Simulation summary

GGA-PBEsol gives ordered Cs0.5Rb0.5Br (R-3m) (at 3 GPa) (remark: without LO-TO splitting) an ω_max(Γ) of 114 1/cm.
vdW-DF3-opt1 gives SnSe2 (R-3m) (at 6 GPa) a mean atomic volume of 23.0 Å³/atom. As measured, SnSe2 (P-3m1) at ambient pressure has a volume of 25.73 Å³/atom (diffraction).
GGA-PBEsol predicts that InGaAl3N5 (Imm2) (on the lattice of Sc3GaInN5) (remark: without LO-TO splitting) has an ω_max(Γ) of 609 1/cm.
AM05 gives ordered SnS0.6Te0.4 (C2/m) a mean atomic volume of 26.6 Å³/atom.
HSE predicts that PbSnHf4As6 (I-42m) has a mean atomic volume of 20.3 Å³/atom.
HSE gives Al2Ga2In3P7 (R3m) a calculated E_gap of 1.78 eV.
PET-OMAD-S+D3(BJ) (machine-learned potential) gives HgZn3S2Te2 (R3m) a c44 of 17.73 GPa, a Poisson's ratio (Voigt–Reuss–Hill average) of 0.349, a polycrystalline longitudinal elastic wave velocity v_l of 3.720 km s⁻¹, a polycrystalline transverse sound velocity of 1.793 km s⁻¹ and a Debye temperature from elastic constants of 208.4 K.
rVV10 gives Hf2PtSe3Te3 (Cm) (-3% uniaxial strain along [010], other dimensions held) a strain energy of 8.228 meV atom⁻¹ and an axial stress under uniaxial loading (tensile positive) of -3.259 GPa.
r²SCAN predicts that PdCo2Mn (P4mm) (at 6 GPa) has a unit-cell parameter a of 2.742 Å, a c lattice constant of 6.587 Å, a ρ of 9.360 g/cm3, a mean NN distance of 2.464 Å, a shortest center-to-vertex distance in the Co coordination polyhedron of 2.347 Å and a maximum distance from Co to its first-shell neighbors of 2.963 Å.
PET-MAD-S 1.6 (machine-learned potential) predicts that Ca3NSb (P63/mmc) has a K_0 of 43 GPa.
r²SCAN gives GaAl3N2Bi2 (Cmm2) (on the lattice of GaAl3N2Sb2) (remark: without LO-TO splitting) an ω_max(Γ) of 794 1/cm.
AM05+SOC predicts that In3Ti4 (P6/mmm) has an electronic density of states near the Fermi level (within about 0.2 eV) of 0.565 states/eV per atom.
HSE gives ZnPtRhMn (F-43m) an electronic density of states near the Fermi level (within about 0.2 eV) of 0.218 states/eV per atom, a spin polarization near the Fermi level of -26.76 %, an isotropic shear modulus μ (Hill approximation) of 80.29 GPa, a modulus of elasticity (Hill average) of 208.4 GPa, a c11 of 242.4 GPa and a c12 of 136.8 GPa.
PBEsol+DMFT predicts that NbHfSiN (R3m) has a calculated E_gap of 0.00 eV.
rVV10 gives gamma-GeSe (P63mc) a ΔE_f of -0.25 eV/atom. In the lab, GeSe (Pnma) shows a formation enthalpy of -50.3 kJ/mol (298.15 K, fluorine combustion calorimetry).
HISS predicts that In2RhLa (Cmcm) (remark: without LO-TO splitting) has an ω_max(Γ) of 164 1/cm.